Formula; Space group; System; Method; Remark; Result; experimental value
Zn2SeTe; R3m; -; WC; -; Debye temperature from elastic wave velocities 231.4 K; -
fluorite-type nickel disilicide; -; -; PBE; -; cell volume per atom 13 Å^3/atom; volume = 13.17 Å³/atom (diffraction)
Mn3NiN (manganese nickel nitride); P4/mmm; -; PET-OMat-S (machine-learned potential); -; cell volume per atom 11 Å^3/atom; Mn3NiN (Pm-3m): volume = 11.74 Å³/atom (diffraction)
rock-salt hafnium nitride; -; +2.4% (111) biaxial strain; PBEsol; doubtful; ΔE vs. the undeformed cell 17.28 meV per atom; -
SiSn; Iba2; -; PBEsol; -; average DOS within approximately ±0.2 eV of the Fermi level 0.228 states/eV per atom; -
Cu2InAlO4; P-3m1; at 3 GPa; PBE; -; cell volume per atom 12 Å^3/atom; -
wurtzite boron arsenide; -; +1% (0001) biaxial strain; WC; -; "ΔE vs. the undeformed cell 2.878 meV per atom; direction-averaged in-plane stress σ_ip (positive for tension) 3.720 GPa"; -
PbTiO2Se; P4/mmm; -; MACE-MPA-0 (machine-learned potential); without LO-TO splitting; highest optical phonon frequency at Γ 340 cm^-1; -
InSbSe2Te; R3m; +1% (0001) biaxial strain; PBE+D3(BJ); -; calculated min. direct gap 0.310 eV; -
CoRuSn4; P4/mmm; -; RPBE; -; lowest q = 0 optical phonon frequency ν_opt (minus sign if imaginary) 74.10 cm^-1; -
Zr2VSe6; -; freestanding sheet; PBE; -; "average DOS within approximately ±0.2 eV of the Fermi level 0.557 states/eV per atom; spin polarization near E_F 84.74 %; maximum site-projected spin moment 1.182 Bohr magnetons"; -
CrF3 (chromium(III) fluoride); R-3c; spin-paired calculation; HSE06; -; calculated band-gap energy 0.0 eV; -
RbFePBr; Cc; uniaxial strain ε = +2% along [001]; LDA; doubtful; average DOS within approximately ±0.2 eV of the Fermi level 0.651 states/eV per atom; -
trigonal barium disilicide; -; -4.5% equibiaxial strain in (0001), other strain components zero; revPBE; -; "average DOS within approximately ±0.2 eV of the Fermi level 0.303 states/eV per atom; Fermi velocity averaged over the Fermi surface 5.717 10⁵ m/s; ΔE vs. the undeformed cell 51.05 meV per atom; direction-averaged in-plane stress σ_ip (positive for tension) -7.759 GPa"; -
tetragonal PbTiO3; P4mm; -1.5% uniaxial strain along [100]; PET-OMAD-S (machine-learned potential); -; cell volume per atom 13 Å^3/atom; unstrained PbTiO3 (P4mm): volume = 12.68 Å³/atom (298 K, diffraction)
HgCdSeTe; Pmm2; -1.5% biaxial strain in the (010) plane; r2SCAN; -; cell volume per atom 32 Å^3/atom; -
GaBP2; P3m1; -1% (0001) biaxial strain; SevenNet-0 (machine-learned potential); -; "ΔE vs. the undeformed cell 1.729 meV per atom; direction-averaged in-plane stress σ_ip (positive for tension) -1.774 GPa"; -
fluorite silica; -; -; LDA; -; cell volume per atom 8 Å^3/atom; SiO2 (P3221): volume = 13.03 Å³/atom (diffraction)
FeCoNi2; Pmma; -; revPBE; -; "average DOS within approximately ±0.2 eV of the Fermi level 0.773 states/eV per atom; spin polarization near E_F -61.08 %; maximum site-projected spin moment 2.788 Bohr magnetons"; -
In2AlN3; Imm2; -; PBE0@PBE; -; calculated min. direct gap 2.174 eV; -
NiBi2SiO6; R3; -; r2SCAN; -; electron band mass 1.24 m0; -
Ta4Ru2C3N3; P-62m; -1.5% (10-10) biaxial strain; PBE; doubtful; average DOS within approximately ±0.4 eV of the Fermi level 0.541 states/eV per atom; -
InGa3O6; Cm; +4.5% (001) biaxial strain; PBE; -; "ΔE vs. the undeformed cell 38.87 meV per atom; direction-averaged in-plane stress σ_ip (positive for tension) 11.18 GPa"; -
HfMo5N6; C2/m; -; PET-OMAD-S (machine-learned potential); without LO-TO splitting; highest optical phonon frequency at Γ 618 cm^-1; -